DFT results

WC predicts that YPd2Al in P6_3/mmc, no. 194 (+1% (0001) biaxial strain) has a D(E) averaged from about 0.2 eV below to about 0.2 eV above EF of 0.567 states/eV per atom.
DFT-HSE06 predicts that CoGaB2O6 in R-3 (spins alternating (0001) planes) has a largest atomic spin magnetic moment of 0.000 μ_B.
MEAM (force field) gives Fe7Ni2 in P-3m1 an incompressibility of 173 GPa.
DFT-PBEsol gives LaCrC2 in Amm2, no. 38 (parallel magnetic moments) a largest atomic spin magnetic moment of 1.375 μ_B, a D(E) averaged from about 0.4 eV below to about 0.4 eV above EF of 0.481 states/eV per atom and a degree of spin polarisation around EF of 4.04 %.
BEEF-vdW predicts that ZnAg7 in Fm-3m has a D(E) averaged from about 0.2 eV below to about 0.2 eV above EF of 0.318 states/eV per atom.
DFT-r2SCAN gives TaCu in Pm-3m a V/N of 14.8 Å^3/atom.
rev-vdW-DF2 gives α-krypton difluoride in I4/mmm, no. 139 (P = 2 GPa) an electron effective mass m* of 0.94 m₀.
DFT-HSE06 gives SrAgAs in I4_1md, no. 109 a V/N of 25.7 Å^3/atom. In experiments on SrAgAs (P63/mmc), the volume is 24.55 Å³/atom (diffraction).